DFT results

With DFT-r2SCAN, we obtain for angelellite (Fe4O11As2) a mean atomic volume of 11 Å³ per atom. When it is measured, the volume is 11.08 Å³/atom (diffraction).
With DFT-r2SCAN, we obtain for TiYbGe [P4/nmm, No. 129] a mean atomic volume of 21 Å³ per atom.
With DFT-r2SCAN, we obtain for HgKF2 [I4/mmm, No. 139] a theoretical density of 6.35 g/cm^3 and a cohesion energy of 2.79 eV per atom.
Calculations on Li3In3Sn2Si [Cc] with DFT-HSE06 yield a calculated electronic band gap of 0.3 eV.